Computed values

Mg2SSe [P-4m2] (+1.5% biaxial strain in the (100) plane, other dimensions held) was studied in M05, where its calculated band gap equals 5.1 eV.
Within r2SCAN+SOC, Ti<sub>2</sub>Ru<sub>3</sub>RhAl<sub>2</sub> [I-4m2] is found to have a formation energy of -0.9 eV/atom.
Within DFT-PBEsol, FeRh<sub>2</sub>Sb [I4/mmm] is found to have a cell volume per atom of 14 Å³ per atom.
LiHfNO [Pmmn] was studied in hybrid DFT (HSE06), where its effective mass of electrons equals 0.58 mₑ.
HfRuGa<sub>5</sub> [P4/mmm] was studied in PBEsol+DMFT, where its largest local d moment surviving at long times in the paramagnet equals 0.060 μB, its maximum equal-time d-shell moment equals 1.403 μB and its quasiparticle mass renormalization equals 1.040.
Within LAK, Pt<sub>4</sub>AsP<sub>6</sub>N [P1] (remark: doubtful: it includes the strain energy of another functional's geometry) is found to have a formation energy of -0.5 eV/atom.
Within DFT (r2SCAN), ZnS [R3m] (on the lattice of ZnSe) is found to have a static dielectric constant κ of 11. In experiments on ZnS (sphalerite, F-43m), the static permittivity is 8.32 (single crystal, clamped (constant strain)).
Ta<sub>4</sub>SnC<sub>2</sub>As [P-6m2] was studied in SCAN, where its calculated band gap equals 0.0 eV.
Within DFT-PBEsol, KNa3Cu2As2 [Pm] is found to have a longitudinal wave speed c<sub>L</sub> in a polycrystal of 3.712 km s⁻¹, a polycrystalline transverse sound velocity of 2.036 km s⁻¹ and an elastic Debye temperature θ<sub>D</sub> of 240.2 K.
Within DFT-PBEsol, LaCuPdIn [R3m] is found to have an orientationally averaged ρλ figure of merit of 11.55 10⁻¹⁶ Ω m², a resistivity–mean free path product in the basal plane of 9.572 10⁻¹⁶ Ω m², a ρλ figure of merit for c-axis transport of 19.67 10⁻¹⁶ Ω m², a Hill-averaged Poisson ratio of 0.325, a longitudinal wave speed c<sub>L</sub> in a polycrystal of 3.648 km s⁻¹ and a polycrystalline transverse sound velocity of 1.859 km s⁻¹.
IrPtSi<sub>2</sub> [Pmc2<sub>1</sub>] was studied in vdW-DF-cx, where its density of electronic states g(E) within roughly 0.2 eV on either side of the Fermi level equals 0.153 states/eV per atom.
Within DFT-PBEsol, MgCd<sub>2</sub>Se<sub>3</sub> [P3m1] is found to have a lowest zone-center optical phonon frequency (negative if imaginary) of 21.95 cm-1.
Cu2Ga2Se2TeS [C2] was studied in PET-MAD-S 1.6 (machine-learned potential), where its VRH shear modulus G equals 28.52 GPa, its isotropic Young's modulus in the Voigt–Reuss–Hill (VRH) scheme equals 74.34 GPa, its highest Γ-point phonon frequency of the simulation cell equals 305.9 cm-1, its excess enthalpy over a mechanical mixture of I212121 CuGaSeTe and I212121 CuGaSeS equals 6.300 meV per atom, its Hill-averaged Poisson ratio equals 0.303 and its longitudinal wave speed c<sub>L</sub> in a polycrystal equals 4.307 km s⁻¹.
Within MACE-MPA-0 (machine-learned potential), Ga<sub>4</sub>P<sub>3</sub>Sb [P3m1] (remark: without LO-TO splitting) is found to have a top zone-centre optical mode of 357 cm-1.
Within hybrid DFT (HSE06), Ti<sub>6</sub>Ga<sub>2</sub>O [Fm-3m] is found to have a formation energy of -0.9 eV/atom.
MgHgSeTe [Cm] was studied in HISS, where its hole effective mass (harmonic mean over directions) equals 0.255 mₑ.
Zn2AlGaP2O2 [Pc] was studied in DFT (r2SCAN), where its formation energy equals -1.1 eV/atom.
Tl2BaPtO4 [I-4m2] was studied in DFT (r2SCAN), where its cell volume per atom equals 18 Å³ per atom.
CaO [P4<sub>2</sub>/mnm] was studied in WC, where its cell volume per atom equals 18 Å³ per atom. When CaO (Fm-3m) is measured, the volume is 13.92 Å³/atom (300 K, diffraction).
Within rMS-RPBEl, Be<sub>2</sub>Sn<sub>2</sub>PAs<sub>3</sub> [C2] (+1.5% biaxial strain in the (001) plane) is found to have a strain-induced change in total energy of 4.075 meV per atom and a direction-averaged in-plane stress σ<sub>ip</sub> (positive for tension) of 1.962 GPa.
Within DFT (r2SCAN), FeSi-type RhSi is found to have a VRH shear modulus G of 95.12 GPa, an isotropic Young's modulus in the Voigt–Reuss–Hill (VRH) scheme of 252.8 GPa, a c<sub>11</sub> of 359.6 GPa, a c<sub>12</sub> of 189.0 GPa, a c<sub>44</sub> of 102.3 GPa and a Hill-averaged Poisson ratio of 0.329.
MgZn<sub>5</sub>O<sub>6</sub> [P-3m1] was studied in mBEEF (remark: doubtful: the cell isn't fully relaxed), where its cell volume per atom equals 10 Å³ per atom.
Within HSEsol, NaLiHgF<sub>6</sub> [P312] is found to have a cell volume per atom of 13 Å³ per atom.
Within DFT (r2SCAN), TiRuCu4 [F-43m] (on the lattice of TiAgCu4) is found to have a density of electronic states g(E) within roughly 0.2 eV on either side of the Fermi level of 1.033 states/eV per atom, a Drude ħω_p (rms average over x, y and z) of 2.313 eV and an orientationally averaged ρλ figure of merit of 17.07 10⁻¹⁶ Ω m².
Ba2CuAgCd2S5 [Cm] (+2.25% biaxial strain in the (001) plane, other dimensions held) was studied in r2SCANh+SOC, where its calculated minimum direct energy gap equals 1.846 eV, its strain-induced change in total energy equals 9.048 meV per atom and its direction-averaged in-plane stress σ<sub>ip</sub> (positive for tension) equals 2.567 GPa.
Cs2MoOF5 [I4mm] (-2.4% biaxial strain in the (001) plane) was studied in DFT-PBEsol, where its highest spin moment of any atom equals 0.505 μB, its strain-induced change in total energy equals 1.785 meV per atom and its direction-averaged in-plane stress σ<sub>ip</sub> (positive for tension) equals -0.583 GPa.
Within MS0, Ba<sub>2</sub>PbF<sub>6</sub> [Immm] is found to have a calculated band gap of 5.2 eV.
Within DFT-PBEsol, PtAg<sub>5</sub> [P-62m] is found to have a resistivity–mean free path product in the basal plane of 10.04 10⁻¹⁶ Ω m², a ρλ figure of merit for c-axis transport of 10.89 10⁻¹⁶ Ω m², a Hill-averaged Poisson ratio of 0.368, a longitudinal wave speed c<sub>L</sub> in a polycrystal of 3.954 km s⁻¹, a polycrystalline transverse sound velocity of 1.807 km s⁻¹ and an elastic Debye temperature θ<sub>D</sub> of 239.1 K.
Within mBEEF, ScHfIrAg [F-43m] is found to have a density of electronic states g(E) within roughly 0.2 eV on either side of the Fermi level of 0.668 states/eV per atom and an average Fermi velocity of 4.145 10⁵ m/s.
Cu<sub>2</sub>HgGeS<sub>2</sub>Se<sub>2</sub> [Fmm2] was studied in hybrid DFT (HSE06), where its calculated minimum direct energy gap equals 0.890 eV and its hole effective mass (harmonic mean over directions) equals 1.208 mₑ.
Within hybrid DFT (HSE06), MgCd<sub>2</sub>Hg<sub>2</sub>Se<sub>5</sub> [I-4m2] (-2.4% uniaxial strain along [110]) (remark: without LO-TO splitting) is found to have a top zone-centre optical mode of 299 cm-1.
Ti5Co [Cmmm] was studied in DFT-PBEsol (remark: without LO-TO splitting), where its top zone-centre optical mode equals 279 cm-1.